Computed values

* Mg3Zn3Ga2 (110) surface [Cmcm], 7.7 Å slab: N12 density of states within about 0.2 eV of the Fermi level 0.382 states/eV per atom
* Zn4B6O13 [I-43m], Se_{O} center (4-fold site), dopant: Se, 7.69%: r2SCAN calculated widest gap near the Fermi level 5.126 eV, calculated gap between filled and empty levels 5.126 eV [experiment: undoped Zn4B6O13 (I-43m): band gap 5.82 eV (powder, absorption spectroscopy)]